Computed values

Hf2S8SnZr [#1] / r²SCAN+D3(BJ) / atomic volume: 22.7 Å³ per atom
MoS4Te2W2 [#8], uniaxial strain ∥ [010]: -1% / HSE06+D3(BJ) / calculated min. direct gap: 1.866 eV
HfSSe [#186], uniaxial strain ∥ [1-100]: +1.5% / DFT-LDA / strain energy: 1.841 meV per atom / stress along the uniaxial loading direction (positive for tension): 1.913 GPa
Cd3S3Se2Sn2 [#160] / SOGGA / harmonic average of the effective mass of holes over crystal directions: 1.283 mₑ
Pt [Fm-3m] / EAM (force field) / bulk elastic modulus: 284 GPa; vs lab value: bulk modulus 278 GPa
AgAsSn [#5] / SCAN / D(E) averaged from about 0.2 eV below to about 0.2 eV above EF: 0.169 states/eV per atom
BaCu2Pt3 [#191], uniaxial strain ∥ [0001]: -1.2% / HSE06 hybrid DFT / calculated VBM–CBM gap: 0.00 eV
Co13Rh3 [#35], (010) plane strained biaxially by -2% / SevenNet-0 (machine-learned potential) / strain energy: 11.23 meV per atom / average in-plane stress (tensile positive): -8.383 GPa
In4Ir [#229] / TPSS (remark: doubtful) / D(E) averaged from about 0.2 eV below to about 0.2 eV above EF: 0.833 states/eV per atom
MnRu2Zn [#225] / r²SCAN+SOC (remark: not the ground state; doubtful) / net spin moment: 0.50 μ_B/atom
AgAuCl4 [#12] / r²SCAN+D3(BJ) / calculated VBM–CBM gap: 0.67 eV
As3Ga7N3Sb [#44], uniaxial strain ∥ [100]: +2% / PET-MAD-S 1.6 (machine-learned potential) / atomic volume: 18.0 Å³ per atom
Cu2O2SnTe [#44] / r2SCAN meta-GGA / atomic volume: 17.2 Å³ per atom
Co2Ge [#62], uniaxial strain ∥ [010]: -1.6% / PET-OMat-S (machine-learned potential) / atomic volume: 11.5 Å³ per atom
La2O6SnSr [#148] / DFT (PBEsol) / atomic volume: 15.5 Å³ per atom
CoGePtSi [#99] / r2SCAN meta-GGA / C13: 154.2 GPa / C33: 314.2 GPa / C44: 90.98 GPa / isotropic Poisson ratio (VRH): 0.364
NbRu5Ge4 [P4/mmm] / DFT (PBEsol) (remark: without LO-TO splitting) / highest phonon wavenumber at q = 0 (without LO–TO splitting): 274 cm^-1
Ti2Ni4CdGa [P4/mmm], on the lattice of Ti2Ni4InGa / DFT-LDA / calculated VBM–CBM gap: 0.00 eV
Ge2MgO5Sn2 [#8], at the lattice parameters of MgCd2Sn2O5 / DFT (PBEsol) (remark: doubtful: a control may not isolate what it is meant to, or may not be quite as described) / calculated VBM–CBM gap: 1.35 eV
MnNi3 [#139] / MACE-MPA-0 (machine-learned potential) / heat of formation: -0.10 eV/atom
CuIrTiW [#6] / EV93 / D(E) averaged from about 0.2 eV below to about 0.2 eV above EF: 0.609 states/eV per atom
CW [#129] / BEEF-vdW / atomic volume: 10.6 Å³ per atom; vs lab value: CW (P-6m2): volume 10.38 Å³/atom (diffraction)
NbSn4S8Se2 [P3m1], +1.5% shear strain between [11-20] and [0001] / r²SCAN+rVV10 / calculated VBM–CBM gap: 0.00 eV
Cd2LuO6Sb [#12] / PBE0 / calculated VBM–CBM gap: 3.84 eV
CoInMn2N [#123], (001) plane strained biaxially by +2% / sX-LDA / net spin moment: 1.86 μ_B/atom
Br6GaRb [#1] / evGW0@r²SCAN / calculated min. direct gap: 5.584 eV
CdSSe5Zn5 [#156] / DFT (PBEsol) / harmonic average of the effective mass of holes over crystal directions: 0.269 mₑ
Al2LuO6Y [#123] / SevenNet-l3i5 (machine-learned potential) / lowest zone-center optical phonon frequency (negative if imaginary): -266.1 cm^-1
Co3Ge3Pd2 [#156] / HSE06 hybrid DFT / D(E) averaged from about 0.2 eV below to about 0.2 eV above EF: 0.315 states/eV per atom / spin polarisation in the vicinity of the Fermi level: -51.30 % / maximum site-projected spin moment: 1.991 μ_B
Pd4PtSe [C2/m] / AM05 (remark: doubtful: it includes the strain energy of another functional's geometry) / heat of formation: -0.07 eV/atom
CoCuRu [#25] / DFT (PBEsol) / atomic volume: 11.8 Å³ per atom
In2Mg2NiPdZr2 [#115] / DFT (PBEsol) / heat of formation: -0.32 eV/atom